DFT results

Calculations on HfPt intermetallic (space group P4/nmm, no. 129) with MACE-MPA-0 (machine-learned potential) yield a formation energy of -1.0 eV per atom. In the lab, HfPt (Cmcm) shows a formation enthalpy of -226 kJ/mol (experimental value quoted from Gachon et al.).
Calculations on Mg2CdZn2Te5 (space group R3m) with HSE06 yield a formation energy of -0.8 eV per atom.
Calculations on strontium nickel fluoride (SrNiF$_{6}$) (space group R$\bar{3}$m, no. 166) (at 4 GPa) with PBEsol (remark: without LO-TO splitting) yield a highest zone-center phonon frequency of 639 cm⁻¹.
Calculations on BiSbAlS4Br (space group Cm) (-0.8% biaxial strain in the (001) plane) with r2SCAN+D3(BJ)-ATM yield a volume of 24 Å³ per atom.
With MS0, we obtain for ZrNbSn intermetallic (space group I4/mmm, no. 139) (+3% biaxial strain in the (110) plane) a density of states within about 0.2 eV of the Fermi level of 0.569 states/eV per atom, an energy relative to the unstrained cell of 34.49 meV/atom and a mean in-plane stress, positive in tension of 8.524 GPa.
With PET-MAD-S 1.6 (machine-learned potential), we obtain for MgSn$_{5}$ intermetallic (space group P$\bar{6}$2m, no. 189) (+1.5% uniaxial strain along [0001]) (remark: without LO-TO splitting) a highest zone-center phonon frequency of 146 cm⁻¹.
With PBEsol, we obtain for AlB2-type VB2 (space group P6/mmm) a lowest optical phonon at the zone centre (negative if imaginary) of 487.8 cm⁻¹.
Calculations on θ-Al$_{2}$O$_{3}$ (space group C2/m, no. 12) (-1.5% uniaxial strain along [010]) with PBEsol (remark: without LO-TO splitting) yield a highest zone-center phonon frequency of 822 cm⁻¹. Measurements on unstrained Al2O3 (corundum, R-3c) find a highest zone-centre phonon of 751 cm⁻¹ (ceramic, Raman backscattering).
With r2SCAN, we obtain for hexagonal B$_{2}$Hf (+1.5% uniaxial strain along [11-20]) a mean transverse strain of -0.222 %.
With TASK, we obtain for Y$_{3}$Au$_{2}$Zn intermetallic (space group P4/mmm, no. 123) a calculated band gap of 0.0 eV.
Calculations on FNPbSnSr$_{6}$ (space group F$\bar{4}$3m, no. 216) (on the lattice of Ca6SnPbNF) with B3LYP yield a calculated smallest direct gap of 0.457 eV.
Calculations on RhRu intermetallic (space group Pm$\bar{3}$m, no. 221) with HSE12 yield a net magnetic moment of 2.1 μB per atom.